First-principles data

Formula	Symmetry	Case	experiment	Functional	Remark	Result
triclinic Ba15SrTe8O40	No. 1	-	-	r²SCANh	-	average volume per atom 15.7 Å³ per atom
CaMgNi3B	P6/mmm	-	-	r²SCAN+rVV10	-	bulk modulus B0 106 GPa
rhombohedral AlGePo	No. 166	-	-	r²SCAN+D4	-	barrier height for layer gliding 1.17 meV/Å²; barrier height for layer gliding (at the higher-barrier gap where there are two) 1.17 meV/Å²
tetragonal CaBe2N2	No. 140	neutral vacancy on the nitrogen sublattice, in the nitrogen-rich limit	-	DFT-r2SCAN	-	formation enthalpy 5.32 eV
monoclinic Zn2Sb2O7	No. 15	-	-	DFT-r2SCAN	-	average volume per atom 14.2 Å³ per atom
cubic Ru2BeSi	No. 225	-	-	DFT-r2SCAN	-	mass density 8.63 g/cm^3; energy above the convex hull of competing phases -17 meV atom⁻¹; E_coh 5.83 eV atom⁻¹; DOS at EF 0.63 per eV per atom
cubic Cd3Zn12MnSe16	No. 217	-	-	DFT-r2SCAN	the magnetic order is undecided	max. atomic moment 4.28 μ_B; net magnetization 0.08 T; energy gain of the FM state over the most stable alternative spin configuration -2 meV per magnetic atom
BiAuO2	Cmcm	-	-	DFT-r2SCAN	-	net magnetic moment μ 0.00 μ_B/atom
monoclinic germanium disulfide	No. 15	-	GeS2 (P21/c): formation enthalpy -125 kJ/mol (at 298 K, by fluorine bomb calorimetry)	r²SCAN+rVV10	-	E_form -0.35 eV atom⁻¹
rhombohedral Al4C3	R-3m	no spin	Al4C3 (R-3m): formation enthalpy -209 kJ/mol (298 K)	DFT-r2SCAN	-	E_form -0.22 eV atom⁻¹
cubic In2Sn2O7	No. 227	-	-	DFT-HSE06	-	net magnetic moment μ 0.00 μ_B/atom
monoclinic Ba3O2Br(20-1)	No. 11	-	-	DFT-r2SCAN	perhaps lowered by a distortion	E_surf 0.34 J m-2
2H-silicon carbide	-	start: r²SCAN	band gap 3.33 eV (2H)	GW (G0W0@r²SCAN)	-	theoretical bandgap energy 3.51 eV
monoclinic Ga2TeS2	No. 9	-	-	DFT-HSE06	-	theoretical smallest direct band-gap energy Eg,dir 1.54 eV; theoretical band gap in the presence of spin-orbit coupling 1.51 eV
orthorhombic Cs2CdTe2	No. 72	-	-	DD-RSH-CAM with spin-orbit coupling	-	theoretical lowest direct band-to-band transition energy minus band gap in DD-RSH-CAM 0.01 eV
cubic OsIrAl2(311)	No. 225	-	-	DFT-r2SCAN	-	vacuum work function 4.59 eV
CrTeSe4	P2/m	-	-	vdW-DF-cx	-	net magnetic moment μ 0.36 μ_B/atom
monoclinic As2Te2Se	No. 12	-	-	r²SCAN+D4	-	modulus of rigidity 15 GPa; Young's modulus of elasticity 37 GPa
monoclinic NaLaPdO3	No. 12	neutral vacancy on the oxygen sublattice	-	DFT-r2SCAN	-	change in total cell magnetization due to one vacancy 0.00 μ_B
rhombohedral TiNb3O6	No. 148	-	-	DFT-HSE06	-	theoretical smallest direct band-gap energy Eg,dir 1.60 eV; theoretical band gap in the presence of spin-orbit coupling 1.39 eV; mass density 5.42 g/cm^3; energy above the convex hull of competing phases -61 meV atom⁻¹
LaSe2	P21/c	-	-	the study of doping limits (r²SCAN+rVV10, against HSE06's band edges)	-	p-type Fermi-level pinning energy above the valence-band maximum -0.70 eV
monoclinic Nb16V15O76(AsO4)	No. 8	-	-	DFT-r2SCAN	-	theoretical bandgap energy 2.38 eV
Cd2GeO4	R-3	(10-10) surface	-	DFT-r2SCAN	-	E_surf 0.87 J m-2
hexagonal YHgIn	No. 189	-	-	DFT-r2SCAN	-	average volume per atom 24.6 Å³ per atom
Pd8SiSe15O40	P1	-	-	HSE06+D3	-	average volume per atom 14.2 Å³ per atom
trigonal Ba2Au7Ga12	No. 147	-	-	DFT-r2SCAN	-	average volume per atom 20.1 Å³ per atom
orthorhombic Ti3Ru(001)	No. 71	-	-	DFT (LDA)	-	E_surf 2.61 J m-2
monoclinic gallium oxide	-	-	band gap 4.7 eV (β, approximate)	G0W0 with spin-orbit coupling	-	theoretical bandgap energy 4.93 eV
rocksaline MgMoN2	-	-	-	DFT-r2SCAN	-	mass density 6.39 g/cm^3; energy above the convex hull of competing phases -222 meV atom⁻¹; E_coh 5.30 eV atom⁻¹
orthorhombic ZnInAsSe	No. 31	-	-	DFT-r2SCAN	-	net magnetic moment μ 0.00 μ_B/atom
monoclinic indium fluoride	No. 12	-	-	DFT-r2SCAN	-	modulus of rigidity 12 GPa; Young's modulus of elasticity 31 GPa
orthorhombic SmErPt	No. 62	-	-	DFT-r2SCAN	-	mass density 11.35 g/cm^3; energy above the convex hull of competing phases -12 meV atom⁻¹; DOS at EF 0.87 per eV per atom